DFT results

Within LAK, B27 TiSi is found to have a mean atomic volume of 15.0 Å³ per atom.
Within B3LYP, C15 ZrCo2 is found to have a mean atomic volume of 15.5 Å³ per atom. Experiment gives it a volume of 13.89 Å³/atom (diffraction).
Within PET-MAD (a learned potential that was trained on r²SCAN), at its own relaxed structure and not DFT's, δ-YH2 (Fm-3m) is found to have a mean atomic volume of 11.8 Å³ per atom. Measurements on it find a volume of 11.71 Å³/atom (diffraction).
beta-K2SO4-type Tl2SeO4 was studied in r²SCAN+D3 (remark: D3 may have made this false), where its mean atomic volume equals 18.6 Å³ per atom. As measured, Tl2SeO4 (Pnma) has a volume of 18.91 Å³/atom (diffraction).